Calculated properties

formula; symmetry; system; measured; functional; V/N [Å³/atom]
hexagonal Ta3V7Ge6; P-62m; -; -; PBEsol; 14.4
RuNi; P4/mmm; -; -; PET-OMat-S (machine-learned potential); 12.3
HfO2; P42/nmc; -1.5% uniaxial strain along [100]; unstrained HfO2 (P21/c): volume = 11.53 Å³/atom (diffraction); PBE; 11.4
Sn3C2Ge; P3m1; -; -; PBE; 20.8